dhcp Co (P6_3/mmc, #194), (0001) surface, 6.0 Å film / PBEsol / net magnetic moment μ 1.73 μ_B/atom
rutile VO2 (P42/mnm), (100) surface, 6.8 Å film / PBE / net magnetic moment μ 0.33 μ_B/atom
NbTiO4 (I-4m2), (100) surface, 5.9 Å film / r2SCAN / net magnetic moment μ 0.04 μ_B/atom
hexagonal Mn3Sn (P6_3/mmc, #194), (0001) surface, 8.5 Å film / PBEsol / net magnetic moment μ 1.61 μ_B/atom
LiNbO3-type GaFeO3 (R3c, #161) / SCAN (remark: not the ground state) / net magnetic moment μ 1.00 μ_B/atom [measured: GaFeO3 (orthorhombic Pc2_1n, Pna21): saturation moment per atom = 0.09 μB (ceramic, 5 K, vibrating sample magnetometry)]
hexagonal CoAg (P-6m2, #187), (11-20) surface, 5.3 Å film / PBEsol / net magnetic moment μ 0.85 μ_B/atom
rhombohedral CdCoSn2O6 (R3, #146) / PBEsol / net magnetic moment μ 0.30 μ_B/atom
rhombohedral MnFeP2Te6 (R3, #146), sheet, 1 layer / r²SCAN+rVV10 (remark: doubtful) / net magnetic moment μ 0.29 μ_B/atom
MnNi2 (I4/mmm), (110) surface, 3.7 Å film / PBE / net magnetic moment μ 1.75 μ_B/atom
orthorhombic FeB (Pnma, #62) / optB88-vdW / net magnetic moment μ 0.56 μ_B/atom [measured: saturation moment per atom = 0.56 μB (FeB type, bulk magnetic measurements)]
tetragonal SrRuO3 (I4/mcm, #140) / PBEsol / net magnetic moment μ 0.36 μ_B/atom [measured: SrRuO3 (orthorhombic): saturation moment per atom = 0.28 μB (low temperature)]
orthorhombic TiMnGa2 (Pmmm, #47), (110) surface, 8.8 Å film / PBEsol / net magnetic moment μ 0.53 μ_B/atom
Fe2TiO5 (Cmcm) / PBE (remark: not the ground state) / net magnetic moment μ 1.24 μ_B/atom
ScSb, (001) film, about 12 Å thick, with Gd for the outermost Sc / LDA (VWN) / net magnetic moment μ 1.74 μ_B/atom
BaMn2Sb2 (I4/mmm) / PBE (remark: not the ground state) / net magnetic moment μ 1.41 μ_B/atom
trigonal CdMn3Te4 (P-3m1, #164), (10-10) surface, 7.3 Å film / RPBE (remark: not the ground state) / net magnetic moment μ 1.60 μ_B/atom